Simulation summary

Crystal & Space group & Case & Theory & Remark & Result & experimental value \\
\hline
Ta$_{5}$Mo$_{4}$ & P$\bar{3}$m1 & - & BEEF-vdW & - & density of states N(E) averaged over approximately E$_{F}$ ± 0.4 eV 0.821 states/eV per atom & - \\
V$_{9}$Ir & C2/m & (1 0 0)-oriented surface, thickness t = 12.0 Å & LDA & - & density of states N(E) averaged over approximately E$_{F}$ ± 0.2 eV 1.340 states/eV per atom & - \\
Sr$_{3}$AsBi & Pmmn & - & r2SCAN+SOC & - & calculated band-gap energy 0.82 eV & - \\
SnGe$_{4}$S$_{2}$Te$_{3}$ & R3m & (11$\bar{2}$0)-oriented surface, thickness t = 8.1 Å & PBEsol & - & calculated band-gap energy 0.67 eV & - \\
GeSi11C2 & Cm & N substituting for C (site 1 of 2), 1 in 6 & HISS & - & density of states N(E) averaged over approximately E$_{F}$ ± 0.4 eV 0.048 states/eV per atom & - \\
In$_{2}$Te & C2/m & (0 0 1)-oriented surface, thickness t = 12.4 Å & HSE06 & - & density of states N(E) averaged over approximately E$_{F}$ ± 0.2 eV 0.182 states/eV per atom & - \\
Ta$_{2}$Mo$_{3}$ & R$\bar{3}$m & (0001)-oriented surface, thickness t = 9.3 Å & r2SCAN & - & surface energy σ 3.67 J/m^2 & - \\
Ba2MgAs2 & Cmc21 & - & r2SCAN+SOC & - & m$_{h}$* (harmonic average over directions) 0.429 m_e & - \\
Ga7P2As3Sb2 & R3m & N substituting for P (site 1 of 2), 12.5% N & LC-ωPBE & - & calculated largest energy gap near the Fermi level 4.064 eV; calculated gap between the highest occupied and lowest unoccupied levels 4.064 eV & - \\
Ca$_{4}$BiTe$_{2}$Br & Cccm & - & r2SCAN & - & m$_{h}$* (harmonic average over directions) 0.326 m_e; median optical transition energy 4.619 eV & - \\
Rh$_{5}$AgIn$_{4}$ & P4/mmm & (1 1 0)-oriented surface, thickness t = 9.0 Å & r2SCAN & - & mean nearest-neighbour (NN) spacing 2.696 Å; slab thickness between the outermost nuclei 7.136 Å; shortest nearest-neighbor distance 2.611 Å & - \\
CaMgAu$_{2}$ & P4/mmm & (1 1 0)-oriented surface, thickness t = 12.1 Å & HISS+SOC & - & calculated band-gap energy 0.00 eV & - \\
Ta$_{4}$WTiC$_{6}$ & P3m1 & Ta-site Nb (NbTa) (site 2 of 4), 1-in-16 replacement & HSE06 & doubtful: the cells may differ in a second way, such as a distortion that only some of them made, so their differences needn't come from the stated change & density of states N(E) averaged over approximately E$_{F}$ ± 0.4 eV 0.247 states/eV per atom & - \\
PdSnSe4 & P2/m & - & TM & doubtful: it includes the strain energy of another functional's geometry & ΔH$_{f}$ -0.36 eV atom⁻¹ & - \\
CuSO$_{4}$ & - & neutral Cu vacancy (VCu) in a sheet, 24 atoms/cell & PBEsol & - & ionization potential 7.66 eV & - \\
Y$_{3}$Cu$_{4}$Si$_{2}$ & C2/m & (0 0 1)-oriented surface, thickness t = 23.0 Å & PBEsol & doubtful: the cells may differ in a second way, such as a distortion that only some of them made, so their differences needn't come from the stated change & surface energy σ 1.19 J/m^2 & - \\
MgSnN$_{2}$ & - & (100) film, approximately 9 Å in thickness, {10-10}-oriented in the parent hexagonal frame, lead in place of the outermost tin & PBEsol & - & mean nearest-neighbour (NN) spacing 2.030 Å; thickness d from the bottommost to the topmost atom 6.969 Å; first-neighbor distance from a substitutional site to the film's host atoms 2.098 Å & - \\
Pd2P & Fm-3m & - & PET-OMAD-S (machine-learned potential) & - & volume 15.0 Å³/atom & - \\
ZrTe & P$\bar{6}$m2 & Zr-site Ag (AgZr), 1-in-18 replacement & rev-vdW-DF2 & - & density of states N(E) averaged over approximately E$_{F}$ ± 0.4 eV 0.441 states/eV per atom & - \\
Ca$_{6}$Pt$_{5}$Ag & - & (010) film, ~7 Å thick ({110} of the parent cubic lattice), outermost Ca replaced by Sr & HSE06 & - & calculated band-gap energy 0.00 eV & - \\
SnReS$_{4}$ & Cm & - & vdW-DF & - & density of states N(E) averaged over approximately E$_{F}$ ± 0.4 eV 0.339 states/eV per atom & - \\
Ge$_{5}$Si$_{3}$ & Pm & neutral Si vacancy (VSi) (site 2 of 3), 32-atom supercell, Ge-rich conditions & PBEsol & - & E$_{f}$ 2.57 eV & - \\
CoPtCu$_{4}$Al & Pm & - & EAM (force field) & - & G$_{H}$ 35.67 GPa; isotropic Young's modulus in the Voigt–Reuss–Hill (VRH) scheme 97.56 GPa; frequency of the highest optical mode at Γ in the computed cell 378.0 cm-1; energy of mixing ΔE$_{mix}$ (reference states: Pt$_{2}$Cu$_{4}$Al and Co$_{2}$Cu$_{4}$Al, both in space group R3m) -40.24 meV/atom; polycrystalline Poisson's ratio ν (Hill average) 0.368; isotropic aggregate V$_{P}$ 4.125 km s⁻¹ & - \\
Pd$_{2}$CoNiSb$_{8}$ & P$\bar{1}$ & - & r2SCAN & - & density of states N(E) averaged over approximately E$_{F}$ ± 0.4 eV 0.421 states/eV per atom; energy of mixing ΔE$_{mix}$ (reference states: PdNiSb$_{4}$ and PdCoSb$_{4}$, both in space group P21/c) -1.442 meV/atom & - \\
TiHf$_{3}$Se$_{8}$ & P2/m & - & r2SCAN+D3(BJ) & - & m$_{h}$* (harmonic average over directions) 0.223 m_e & - \\
Mg$_{2}$ZrPt$_{3}$ & P4/mmm & Zr-site Hf (HfZr), 1-in-4 replacement & LAK & doubtful: it includes the strain energy of another functional's geometry & substitutional energy -0.20 eV & - \\
YZrTiNi$_{9}$ & R3m & - & SevenNet-l3i5 (machine-learned potential) & - & G$_{H}$ 59.03 GPa; isotropic Young's modulus in the Voigt–Reuss–Hill (VRH) scheme 159.0 GPa; frequency of the highest optical mode at Γ in the computed cell 344.1 cm-1; energy of mixing ΔE$_{mix}$ (reference states: YZr$_{2}$Ni$_{9}$ and YTi$_{2}$Ni$_{9}$, both in space group R$\bar{3}$m) 4.797 meV/atom; polycrystalline Poisson's ratio ν (Hill average) 0.347; isotropic aggregate V$_{P}$ 5.668 km s⁻¹ & - \\
Cs$_{4}$IrO$_{4}$ & C2/m & - & r2SCAN & - & unit-cell edge length a 10.44 Å; b-axis length 6.747 Å; c 6.732 Å; density ρ 5.829 g/cm³; mean nearest-neighbour (NN) spacing 2.401 Å; lattice parameter β (conventional cell) 108.8 ° & b = 6.716, c = 6.604 Å (single crystal, X-ray diffraction, on the paper's own axes) \\
Ba2MgSn6 & P-3m1 & - & MACE-MPA-0 (machine-learned potential) & - & lowest zone-center optical phonon frequency (negative if imaginary) 53.12 cm-1 & - \\
CsZnInCl$_{6}$ & P312 & - & PET-OMat-S (machine-learned potential) & - & single-crystal elastic constant C44 5.46 GPa; polycrystalline Poisson's ratio ν (Hill average) 0.324; isotropic aggregate V$_{P}$ 2.902 km s⁻¹; transverse elastic wave velocity in the polycrystal 1.482 km s⁻¹; elastic Debye temperature θ$_{D}$ 154.0 K & - \\
BaMnGa$_{3}$ & P4/mmm & Ga-site Al (AlGa), 1-in-18 replacement & r2SCAN & - & total spin magnetic moment of the cell 0.000 μ_B; largest local spin magnetic moment μ$_{spin}$ 2.639 μ_B & - \\
La$_{2}$Rh$_{4}$AgSb$_{3}$ & P$\bar{4}$m2 & neutral La vacancy (VLa), 30 atoms/cell & HISS & - & density of states N(E) averaged over approximately E$_{F}$ ± 0.4 eV 0.424 states/eV per atom & - \\